Simulation summary

1. Ti2Pt (I4/mmm): HSE (remark: without LO-TO splitting) highest-frequency Γ mode without LO–TO splitting 344 cm⁻¹
2. RbScO2 (P63/mmc), at a pressure of 6 GPa: HSE (remark: without LO-TO splitting) highest-frequency Γ mode without LO–TO splitting 637 cm⁻¹
3. Ta2HfSiC4 (P3m1): MACE-MPA-0 (machine-learned potential) (remark: without LO-TO splitting) highest-frequency Γ mode without LO–TO splitting 688 cm⁻¹
4. BaCaBO3F (P-6): GGA-PBEsol (remark: without LO-TO splitting) highest-frequency Γ mode without LO–TO splitting 1238 cm⁻¹
5. In2MnZnF6 (Fm-3m), +2% (110) biaxial strain: HSE (remark: without LO-TO splitting) highest-frequency Γ mode without LO–TO splitting 450 cm⁻¹
6. LiNbO3-type lithium tantalate, uniaxial strain ε = +1.5% along [0001]: GGA-PBEsol (remark: without LO-TO splitting) highest-frequency Γ mode without LO–TO splitting 897 cm⁻¹
7. ordered Hg0.4Zn0.6S0.8Se0.2 (R3m): GGA-PBEsol (remark: without LO-TO splitting) highest-frequency Γ mode without LO–TO splitting 327 cm⁻¹
8. LaLiSTe (R-3m), +0.75% (10-10) biaxial strain: r²SCAN (remark: without LO-TO splitting) highest-frequency Γ mode without LO–TO splitting 307 cm⁻¹
9. CaZnGa3 (I-4m2): r²SCAN (remark: without LO-TO splitting) highest-frequency Γ mode without LO–TO splitting 245 cm⁻¹
10. HfTiSn2C4 (P3m1): GGA-PBEsol (remark: without LO-TO splitting) highest-frequency Γ mode without LO–TO splitting 726 cm⁻¹
11. ordered Si0.5Ge0.5 (P3m1), at a pressure of 4.5 GPa: GGA-PBEsol (remark: without LO-TO splitting) highest-frequency Γ mode without LO–TO splitting 427 cm⁻¹; vs expt.: Si0.5Ge0.5 (diamond-type random alloy, Fd-3m): highest zone-centre phonon 490 cm⁻¹ (film, 300 K, Raman scattering)
12. ordered Cd0.25Zn0.75Se (P-4m2): PET-MAD-S 1.6 (machine-learned potential) (remark: without LO-TO splitting) highest-frequency Γ mode without LO–TO splitting 230 cm⁻¹